DFT results

Ga2HfO5 (C2/m) (temperature: 300) was studied in r2SCAN meta-GGA, where its lattice thermal conductivity in its best direction at 300 K by the Boltzmann equation in r2SCAN equals 13.24 W/(m K), its mean lattice thermal conductivity with one isotope of each element at 300 K by the Boltzmann equation in r2SCAN equals 7.95 W/(m K), its share of the heat-carrying phonons' scattering that is by four-phonon collisions at 300 K by the Boltzmann equation in r2SCAN equals 6.8 %, its free path beyond which half of the heat is carried at 300 K by the Boltzmann equation in r2SCAN equals 38.1 nm, its lattice thermal conductivity along a at 300 K by the Boltzmann equation in r2SCAN equals 4.24 W/(m K) and its lattice thermal conductivity along b at 300 K by the Boltzmann equation in r2SCAN equals 13.24 W/(m K).

scandium(III) oxide (R-3c) (temperature: 300, grain: 20) was studied in r2SCAN meta-GGA, where its lattice thermal conductivity in its best direction at 300 K by the Boltzmann equation in r2SCAN equals 15.83 W/(m K), its mean lattice thermal conductivity with one isotope of each element at 300 K by the Boltzmann equation in r2SCAN equals 15.80 W/(m K), its share of the heat-carrying phonons' scattering that is by four-phonon collisions at 300 K by the Boltzmann equation in r2SCAN equals 3.6 %, its free path beyond which half of the heat is carried at 300 K by the Boltzmann equation in r2SCAN equals 51.6 nm, its lattice thermal conductivity along a at 300 K by the Boltzmann equation in r2SCAN equals 15.83 W/(m K) and its lattice thermal conductivity along b at 300 K by the Boltzmann equation in r2SCAN equals 15.83 W/(m K). As measured, Sc2O3 (Ia-3) has a thermal conductivity of 17 W/(m K) (polycrystal, 300 K).

Within r2SCAN meta-GGA, ScSbO4 (P2/c) (temperature: 300) is found to have a lattice thermal conductivity in its best direction at 300 K by the Boltzmann equation in r2SCAN of 18.06 W/(m K), a mean lattice thermal conductivity with one isotope of each element at 300 K by the Boltzmann equation in r2SCAN of 15.93 W/(m K), a share of the heat-carrying phonons' scattering that is by four-phonon collisions at 300 K by the Boltzmann equation in r2SCAN of 2.3 %, a free path beyond which half of the heat is carried at 300 K by the Boltzmann equation in r2SCAN of 58.8 nm, a lattice thermal conductivity along a at 300 K by the Boltzmann equation in r2SCAN of 14.99 W/(m K) and a lattice thermal conductivity along b at 300 K by the Boltzmann equation in r2SCAN of 14.58 W/(m K).

ZnBe4Te5 (I-4m2) (temperature: 300) was studied in r²SCAN+rVV10, where its lattice thermal conductivity in its best direction at 300 K by the Boltzmann equation in r2SCAN equals 31.51 W/(m K), its mean lattice thermal conductivity with one isotope of each element at 300 K by the Boltzmann equation in r2SCAN equals 31.79 W/(m K), its share of the heat-carrying phonons' scattering that is by four-phonon collisions at 300 K by the Boltzmann equation in r2SCAN equals 9.3 %, its free path beyond which half of the heat is carried at 300 K by the Boltzmann equation in r2SCAN equals 101.2 nm, its lattice thermal conductivity along a at 300 K by the Boltzmann equation in r2SCAN equals 31.51 W/(m K) and its lattice thermal conductivity along b at 300 K by the Boltzmann equation in r2SCAN equals 31.51 W/(m K).

Tl2Pb4Mg3Ge4S16 (I-42d) (temperature: 300) was studied in r2SCAN meta-GGA, where its lattice thermal conductivity in its best direction at 300 K by the Boltzmann equation in r2SCAN equals 0.35 W/(m K), its mean lattice thermal conductivity with one isotope of each element at 300 K by the Boltzmann equation in r2SCAN equals 0.34 W/(m K), its share of the heat-carrying phonons' scattering that is by four-phonon collisions at 300 K by the Boltzmann equation in r2SCAN equals 25.9 %, its free path beyond which half of the heat is carried at 300 K by the Boltzmann equation in r2SCAN equals 6.9 nm, its lattice thermal conductivity along a at 300 K by the Boltzmann equation in r2SCAN equals 0.35 W/(m K) and its lattice thermal conductivity along b at 300 K by the Boltzmann equation in r2SCAN equals 0.35 W/(m K).

Within r2SCAN meta-GGA, delafossite LaCuO2 (R-3m) (temperature: 300) is found to have a lattice thermal conductivity in its best direction at 300 K by the Boltzmann equation in r2SCAN of 20.51 W/(m K), a mean lattice thermal conductivity with one isotope of each element at 300 K by the Boltzmann equation in r2SCAN of 15.21 W/(m K), a share of the heat-carrying phonons' scattering that is by four-phonon collisions at 300 K by the Boltzmann equation in r2SCAN of 17.6 %, a free path beyond which half of the heat is carried at 300 K by the Boltzmann equation in r2SCAN of 185.5 nm, a lattice thermal conductivity along a at 300 K by the Boltzmann equation in r2SCAN of 12.47 W/(m K) and a lattice thermal conductivity along b at 300 K by the Boltzmann equation in r2SCAN of 12.47 W/(m K).

Within r2SCAN meta-GGA, Mg3Zn(O2)4 (R-3) (temperature: 300) is found to have a lattice thermal conductivity in its best direction at 300 K by the Boltzmann equation in r2SCAN of 15.35 W/(m K), a mean lattice thermal conductivity with one isotope of each element at 300 K by the Boltzmann equation in r2SCAN of 15.57 W/(m K), a share of the heat-carrying phonons' scattering that is by four-phonon collisions at 300 K by the Boltzmann equation in r2SCAN of 5.0 %, a free path beyond which half of the heat is carried at 300 K by the Boltzmann equation in r2SCAN of 37.2 nm, a lattice thermal conductivity along a at 300 K by the Boltzmann equation in r2SCAN of 14.84 W/(m K) and a lattice thermal conductivity along b at 300 K by the Boltzmann equation in r2SCAN of 14.84 W/(m K).

Within r2SCAN meta-GGA, K2Zn3Sn2Sb6 (I-4) is found to have a lattice thermal conductivity in its best direction at 300 K by the Boltzmann equation in r2SCAN of 0.79 W/(m K).

MgCd7Te16 (R-3) (temperature: 300) was studied in r²SCAN+rVV10, where its lattice thermal conductivity in its best direction at 300 K by the Boltzmann equation in r2SCAN equals 0.74 W/(m K), its mean lattice thermal conductivity with one isotope of each element at 300 K by the Boltzmann equation in r2SCAN equals 0.71 W/(m K), its share of the heat-carrying phonons' scattering that is by four-phonon collisions at 300 K by the Boltzmann equation in r2SCAN equals 11.6 %, its free path beyond which half of the heat is carried at 300 K by the Boltzmann equation in r2SCAN equals 21.1 nm, its lattice thermal conductivity along a at 300 K by the Boltzmann equation in r2SCAN equals 0.69 W/(m K) and its lattice thermal conductivity along b at 300 K by the Boltzmann equation in r2SCAN equals 0.69 W/(m K).

LaVO4 (P21/c) was studied in r2SCAN meta-GGA, where its lattice thermal conductivity in its best direction at 300 K by the Boltzmann equation in r2SCAN equals 2.66 W/(m K).

CuBe3BS5 (C2221) (temperature: 300) was studied in r2SCAN meta-GGA, where its lattice thermal conductivity in its best direction at 300 K by the Boltzmann equation in r2SCAN equals 20.76 W/(m K), its mean lattice thermal conductivity with one isotope of each element at 300 K by the Boltzmann equation in r2SCAN equals 19.08 W/(m K), its share of the heat-carrying phonons' scattering that is by four-phonon collisions at 300 K by the Boltzmann equation in r2SCAN equals 6.4 %, its free path beyond which half of the heat is carried at 300 K by the Boltzmann equation in r2SCAN equals 239.4 nm, its lattice thermal conductivity along a at 300 K by the Boltzmann equation in r2SCAN equals 15.29 W/(m K) and its lattice thermal conductivity along b at 300 K by the Boltzmann equation in r2SCAN equals 20.09 W/(m K).

ScTa3S6 (R32) (temperature: 300) was studied in r2SCAN meta-GGA, where its lattice thermal conductivity in its best direction at 300 K by the Boltzmann equation in r2SCAN equals 33.93 W/(m K), its mean lattice thermal conductivity with one isotope of each element at 300 K by the Boltzmann equation in r2SCAN equals 26.66 W/(m K), its share of the heat-carrying phonons' scattering that is by four-phonon collisions at 300 K by the Boltzmann equation in r2SCAN equals 3.0 %, its free path beyond which half of the heat is carried at 300 K by the Boltzmann equation in r2SCAN equals 143.6 nm, its lattice thermal conductivity along a at 300 K by the Boltzmann equation in r2SCAN equals 33.93 W/(m K) and its lattice thermal conductivity along b at 300 K by the Boltzmann equation in r2SCAN equals 33.93 W/(m K).

PbThTeO6 (P212121) (temperature: 300) was studied in r2SCAN meta-GGA, where its lattice thermal conductivity in its best direction at 300 K by the Boltzmann equation in r2SCAN equals 2.01 W/(m K), its mean lattice thermal conductivity with one isotope of each element at 300 K by the Boltzmann equation in r2SCAN equals 1.93 W/(m K), its share of the heat-carrying phonons' scattering that is by four-phonon collisions at 300 K by the Boltzmann equation in r2SCAN equals 4.9 %, its free path beyond which half of the heat is carried at 300 K by the Boltzmann equation in r2SCAN equals 39.9 nm, its lattice thermal conductivity along a at 300 K by the Boltzmann equation in r2SCAN equals 1.98 W/(m K) and its lattice thermal conductivity along b at 300 K by the Boltzmann equation in r2SCAN equals 2.01 W/(m K).

IrAsS (R3m) (temperature: 300) was studied in r²SCAN+D4, where its lattice thermal conductivity in its best direction at 300 K by the Boltzmann equation in r2SCAN equals 62.05 W/(m K), its mean lattice thermal conductivity with one isotope of each element at 300 K by the Boltzmann equation in r2SCAN equals 53.74 W/(m K), its share of the heat-carrying phonons' scattering that is by four-phonon collisions at 300 K by the Boltzmann equation in r2SCAN equals 2.9 %, its free path beyond which half of the heat is carried at 300 K by the Boltzmann equation in r2SCAN equals 211.7 nm, its lattice thermal conductivity along a at 300 K by the Boltzmann equation in r2SCAN equals 62.05 W/(m K) and its lattice thermal conductivity along b at 300 K by the Boltzmann equation in r2SCAN equals 62.05 W/(m K).

Sn2TeSe (P21/c) was studied in r²SCAN+rVV10, where its lattice thermal conductivity in its best direction at 300 K by the Boltzmann equation in r2SCAN equals 1.52 W/(m K).

Within r2SCAN meta-GGA, Ge3SiO8 (Immm) (temperature: 300) is found to have a lattice thermal conductivity in its best direction at 300 K by the Boltzmann equation in r2SCAN of 43.86 W/(m K), a mean lattice thermal conductivity with one isotope of each element at 300 K by the Boltzmann equation in r2SCAN of 37.89 W/(m K), a share of the heat-carrying phonons' scattering that is by four-phonon collisions at 300 K by the Boltzmann equation in r2SCAN of 2.2 %, a free path beyond which half of the heat is carried at 300 K by the Boltzmann equation in r2SCAN of 67.5 nm, a lattice thermal conductivity along a at 300 K by the Boltzmann equation in r2SCAN of 33.22 W/(m K) and a lattice thermal conductivity along b at 300 K by the Boltzmann equation in r2SCAN of 31.79 W/(m K).